DFT results

With PBEsol, we obtain for HfZrV2Si2Ge2 (Pmm2) (-2.25% uniaxial strain along [001]) a computed energy gap of 0.0 eV. With r2SCAN, we obtain for AgInIr4O8 (#216) a computed energy gap of 0.0 eV. With LDA (VWN), we obtain for a sheet of Fe2PCl (-0.5% uniaxial strain along a shortest lattice vector) a computed energy gap of 0.0 eV. Calculations on Al3GaIn2N6 (#8) ((001) biaxial strain, ε_∥ = -3.6%, ε_⊥ = 0) with PBE0@PBE yield a computed energy gap of 3.5 eV. With PBEsol, we obtain for CaCuP (P63/mmc) (+3% uniaxial strain along [0001], other dimensions held) a computed energy gap of 0.0 eV. In experiments on CaCuP (hexagonal, planar Cu-P sheets, P63/mmc), the optical gap is 2.5 eV (film, optical transmission and reflection). Calculations on AlN2Sc (#123) with PBEsol yield a computed energy gap of 0.6 eV. Calculations on Re2TaV (#10) with rev-vdW-DF2 yield a computed energy gap of 0.0 eV. Calculations on AlBN2 (#156) (under 5 GPa) with LDA yield a computed energy gap of 3.9 eV. Calculations on GeSiTaTi (#47) (-3% equibiaxial strain in (010)) with PBEsol yield a computed energy gap of 0.0 eV. With PBE0, we obtain for HfO4Sn (#115) a computed energy gap of 4.1 eV. Calculations on 3R-tungsten(IV) sulfide (#160) (-0.8% strain applied along the [11-20] axis) with HSE06@PBE yield a computed energy gap of 1.4 eV. Experiment gives unstrained WS2 (3R, R3m) an optical gap of 2.07 eV. Calculations on CrO3Zr (#62) with HSEsol (remark: not the ground state) yield a computed energy gap of 2.0 eV.